C14 Laves phase ZrRe2: theory against experiment

### Superconducting temperature
| source | value | notes |
|---|---|---|
| r²SCAN, by McMillan's formula | 9 K | calculated |
| PBEsol + SOC, by McMillan's formula | 8.1 K | calculated |
| anisotropic Eliashberg theory in PBEsol | 7.9 K | calculated |
| r²SCAN, by Allen and Dynes formula | 9.4 K | calculated |
| r²SCAN | 8.9 K | calculated |
| isotropic Eliashberg theory in PBEsol | 7.7 K | calculated |
| PBEsol + SOC, by Allen and Dynes formula | 8.5 K | calculated |
| PBEsol + SOC | 7.9 K | calculated |
| experiment | 5.9 K | C14 |
| experiment | 6.8 K | Laves |
| experiment | 6 K | - |
| experiment | 6.46 K | from the heat capacity, on a polycrystal |

### Band gap
| source | value | notes |
|---|---|---|
| vdW-DF-C09 | 0.00 eV | calculated |
| GGA-PBE | 0.00 eV | calculated |
| DFT-LDA | 0.00 eV | calculated |
| AM05 | 0.00 eV | calculated |
| r²SCAN | 0.00 eV | calculated |
| revTPSS | 0.00 eV | calculated |
| GGA-PBEsol | 0.00 eV | calculated |
| rSCAN | 0.00 eV | calculated |
| WC | 0.00 eV | calculated |
| experiment | 0 eV | C14, a metal, no gap |

### Debye temperature
| source | value | notes |
|---|---|---|
| r²SCAN | 284 K | calculated |
| experiment | 297 K | hexagonal MgZn2-type C14 Laves phase, ceramic, calorimetric, low-temperature specific heat |
| experiment | 301 K | hexagonal C14 Laves (MgZn2-type), calorimetric, low-temperature heat capacity |